Computed values

When ZrTe2 in P-3m1 (on the lattice of PtTe2) is calculated with PBE+D3(BJ), the average nearest-neighbour interatomic distance is 2.772 Å and the avg. NN distance at the Zr site (6 neighbors) is 2.772 Å.
We ran DFT-PBEsol on GaN and found that its static relative permittivity is 10.4. In experiments on it, the static permittivity is 8.9 (wurtzite).
We ran PET-OMat-S (machine-learned potential) on CuNi2AgAl4 in #123 and found that its frequency of the lowest Γ-point optical mode (negative values denote imaginary frequencies) is 74.89 cm-1.
When trigonal LiNbO3 (at 1.5 GPa) is calculated with DFT-PBE, the hole eff. mass (directional harmonic avg.) is 1.927 mₑ.
We ran DFT-r2SCAN on ordered In0.25Al0.75P0.5As0.5 in #25 (+1.6% uniaxial strain along [100], other dimensions held) and found that its effective mass of electrons is 0.30 mₑ.
When Co2CrFe3O8 in #166 (-0.75% biaxial strain in the (0001) plane) is calculated with DFT-PBE, the V/N is 10.3 Å^3/atom.
When ordered Zn0.5Hg0.5S0.75Se0.25 in #25 (-1.6% uniaxial strain along [100]) is calculated with DFT-PBE (remark: doubtful: the gap is so narrow that the bands may be inverted), the effective mass of electrons is 0.04 mₑ.
When 1T-RhTe2 (+2.4% biaxial strain in the (0001) plane) is calculated with PET-MAD-S 1.6 (machine-learned potential), the energy difference ΔE with respect to the unstrained lattice is 4.564 meV per atom and the mean in-plane normal stress in the tension-positive convention is 1.185 GPa.
We ran revPBE+D3(BJ) on Sb8Te9 in R-3m (-2% uniaxial strain along [11-20]) and found that its V/N is 30.5 Å^3/atom. Experimentally, unstrained Sb8Te9 (R-3m) has a volume of 31.85 Å³/atom (293 K, diffraction).
We ran PET-OMat-S (machine-learned potential) on NbSiC2 in #156 and found that its elastic stiffness coefficient c44 is 38.78 GPa, its Poisson's ratio ν_H in the Hill approximation is 0.320, its isotropic aggregate V_P is 7.690 km s⁻¹, its transverse acoustic velocity v_T in polycrystalline form is 3.959 km s⁻¹ and its elastic-constant Debye temperature T_D is 569.0 K.
We ran DFT-HSE06 on a free-standing 2D crystal of GeSb2SeTe3 (+1.2% biaxial strain in its plane) and found that its theoretical direct band gap is 0.674 eV.
We ran MACE-MPA-0 (machine-learned potential) on HfTaNbC3 in #156 and found that its bulk modulus K is 331 GPa.
We ran DFT-r2SCAN on ordered Mg0.75Zn0.25Se in #123 and found that its hole eff. mass (directional harmonic avg.) is 0.460 mₑ.
We ran DFT (LDA) on SnSb7 in #160 (+0.5% uniaxial strain along [11-20]) and found that its V/N is 29.2 Å^3/atom.
We ran GLLB-SC on ordered In0.5Ga0.5P in #156 (-3% uniaxial strain along [1-100]) and found that its theoretical E_gap is 1.17 eV. As measured, unstrained In0.5Ga0.5P (phase not stated) has a band gap of 1.8 eV.
When 2H-Si0.5Ge0.5 is calculated with AM05, the V/N is 21.2 Å^3/atom.
When 6H-perovskite Ba3FeIr2O9 is calculated with DFT-r2SCAN, the highest spin magnetic moment among all atomic sites is 3.970 μ_B.
When WVO4 in #65 is calculated with DFT-PBEsol (remark: not the ground state), the density is 7.931 g/cm^3, the average nearest-neighbour interatomic distance is 1.940 Å, the unit cell dimension a is 6.610 Å, the cell parameter along the b axis is 6.782 Å, the unit-cell edge length c is 2.791 Å and the avg. NN distance at the V site (6 neighbors) is 1.949 Å.
We ran DFT-r2SCAN on ordered Sn0.125Ge0.625Si0.25 in #160 (+1.5% biaxial strain in the (0001) plane) and found that its theoretical E_gap is 0.00 eV.
We ran DFT-PBEsol on La4FeCuO8 in #65 (+1.6% biaxial strain in the (010) plane) and found that its total magnetic moment per atom is 0.22 μB per atom.
When BeMg3O4 in P3m1 is calculated with MACE-MPA-0+D3(BJ) (machine-learned potential), the frequency of the lowest Γ-point optical mode (negative values denote imaginary frequencies) is 103.9 cm-1.
We ran DFT-PBE on LaB5C in P4mm and found that its V/N is 9.8 Å^3/atom.
When Ru6Ir in #164 is calculated with DFT-PBE, the mean density of states in a window of roughly ±0.4 eV centred on E_F is 0.829 states/eV per atom.
We ran rigid-ion Morse (force field) on SrSc2TiO6 in R32 (remark: without LO-TO splitting) and found that its maximum zone-center phonon frequency (no LO-TO splitting) is 839 cm-1.